[r2SCAN] Ga2NAs(100) surface (No. 31), film thickness 7.1 Å: conduction band minimum below the vacuum level = 3.9 eV
[HSE06] GeSnSTe (No. 38), 2D sheet, layer count 2 (remark: doubtful): conduction band minimum below the vacuum level = 4.1 eV
[LDA] epsilon-InSe, 2D sheet, layer count 3: conduction band minimum below the vacuum level = 5.1 eV; vs experiment: InSe (layered, R3m): electron affinity = 4.45 eV (few layers)
[revTPSS] In2PAs(11-20) surface (No. 156), film thickness 8.4 Å: conduction band minimum below the vacuum level = 3.8 eV